DFT results

Task: estimate the DFT-PBEsol result for Hf3TiO8 in Immm.
Answer: a-axis length 6.276 Å, lattice parameter b 6.727 Å, cell length c 6.730 Å, crystal density 8.314 g/cm3, mean nearest-neighbour distance 2.008 Å and shortest interatomic distance 1.970 Å

Q: What does DFT-PBE give for HfZr3O8 in P-4m2?
A: The a-axis length is 3.614 Å, the cell length c is 10.54 Å, the crystal density is 7.001 g/cm3, the mean nearest-neighbour distance is 2.076 Å and the mean bond length at the Zr site for 4-fold coordination is 2.078 Å.

Q: What does DFT-PBEsol give for α-AgGaO2 in R-3m?
A: The a-axis length is 2.988 Å, the cell length c is 18.52 Å, the crystal density is 7.293 g/cm3, the mean nearest-neighbour distance is 2.018 Å and the mean bond length at the Ga site for 6-fold coordination is 1.998 Å.
As measured, it has a = 2.991, c = 18.555 Å (3-layer polytype, powder XRD).

Task: estimate the DFT-PBE result for body-centered cubic Mo.
Answer: a-axis length 3.161 Å, crystal density 10.09 g/cm3, mean nearest-neighbour distance 2.738 Å and mean bond length at the Mo site for 8-fold coordination 2.738 Å
Experiment gives it a = 3.147 Å (body-centred cubic) and a density of 10.2 g/cm³ (bc cubic, 293 K).

Q: What does DFT-PBEsol give for ZrTi3Cr2N6 in P2/m?
A: The a-axis length is 5.197 Å, the lattice parameter b is 3.016 Å, the cell length c is 7.242 Å and the β (conventional cell) is 90.16 deg.

Task: estimate the DFT-PBE result for In2Ga4PAs5 in Pm.
Answer: a-axis length 7.183 Å, lattice parameter b 4.141 Å, cell length c 10.13 Å, crystal density 5.035 g/cm3, mean nearest-neighbour distance 2.482 Å and β (conventional cell) 90.09 deg

Q: What does DFT-PBEsol give for an O atom occupying a N lattice site (O_N) (next to 4 Si) in GeSi5N8 in R-3m (1 in 16)?
A: The a-axis length is 5.545 Å, the cell length c is 13.66 Å, the average nearest-neighbor distance at the 4-coordinate dopant site is 1.979 Å and the volume change per atom is 1.013 %.

Q: What does DFT-PBE give for 4H-SiC in P63mc?
A: The a-axis length is 3.094 Å, the cell length c is 10.13 Å, the crystal density is 3.172 g/cm3, the mean nearest-neighbour distance is 1.894 Å and the minimum interatomic distance excluding H atoms is 1.893 Å.
Measurements on it find a = 3.081, c = 10.085 Å (4H) and a density of 3.208 g/cm³ (4H, 288 K).

Q: What does DFT-r2SCAN give for Nb4WCN4 in P3m1?
A: The a-axis length is 2.951 Å and the cell length c is 14.37 Å.

Q: What does DFT-r2SCAN give for a S atom occupying a C lattice site (S_C) (next to 2 Mo, 1 V and 3 W) in V2W2MoC3N2 in Cm (16.7% S)?
A: The a-axis length is 12.32 Å, the lattice parameter b is 2.898 Å, the cell length c is 5.698 Å, the average nearest-neighbor distance at the 6-coordinate dopant site is 2.276 Å and the volume change per atom is 4.315 %.

Task: estimate the rev-vdW-DF2 result for Nb substituting for Mo in WMoSTe3 in P3m1 (1 in 4).
Answer: a-axis length 3.465 Å, cell length c 13.54 Å, average nearest-neighbor distance at the 6-coordinate dopant site 2.633 Å and volume change per atom 0.855 %

Task: estimate the DFT-PBEsol result for a Zr atom occupying an Y lattice site (Zr_Y) in gamma-Y2Si2O7 (12.5% Zr).
Answer: a-axis length 4.680 Å, lattice parameter b 10.79 Å, cell length c 5.576 Å, average nearest-neighbor distance at the 6-coordinate dopant site 2.196 Å and volume change per atom -0.771 %